Calculated properties

| formula | symmetry | system | method | remark | static dielectric constant | measured |
|---|---|---|---|---|---|---|
| triclinic AlPS3Se | P1, No. 1 | +0.8% (001) biaxial strain | r²SCAN | - | 7 | - |
| tetragonal lithium orthotantalate | I-42m, No. 121 | - | GAM | - | 6 | - |
| Cd2GeSiN4 | I-4 | - | GAM | - | 13 | - |
| Rb2PtO2 | Immm | - | r²SCAN | - | 9 | - |
| rock-salt quicklime | Fm-3m, No. 225 | +0.8% (111) biaxial strain | N12 | - | 17 | unstrained CaO (Fm-3m): static permittivity = 11.1 (infrared dielectric response) |
| tetragonal MgRb2Cl4 | I4/mmm, No. 139 | - | r²SCAN | - | 7 | - |
| monoclinic magnesium pyrovanadate | C2/m, No. 12 | under biaxial strain of -1.5% in the (100) plane, other dimensions fixed | GGA-PBEsol | - | 50 | unstrained Mg2V2O7 (P-1): static permittivity = 10.5 (polycrystal, microwave dielectric measurement) |
| rhombohedral AlSc2YO6 | R3, No. 146 | - | r²SCAN | - | 16 | - |
| orthorhombic Ga3B2P5 | Imm2, No. 44 | - | GGA-PBEsol | doubtful | 12 | - |
| Ga2SSe2 | I41md | - | GGA-PBEsol | - | 9 | - |
| Cd2Zn4S2TeSe3 | C2 | - | r²SCAN | - | 10 | - |
| CaZn7O8 | P3m1 | +0.75% biaxial strain in the (10-10) plane | GGA-PBEsol | doubtful | 10 | - |
| GaAl2P3 | Imm2 | +2% uniaxial strain along [100], other dimensions held | GGA-PBEsol | - | 11 | - |
| triclinic BiAg2NaBr3Cl3 | P1, No. 1 | - | r²SCAN | - | 12 | - |
| monoclinic ScYGe2O7 | C2, No. 5 | - | r²SCAN | - | 11 | - |
| rhombohedral ScCsSSe | R3m, No. 160 | - | GGA-PBEsol | - | 16 | - |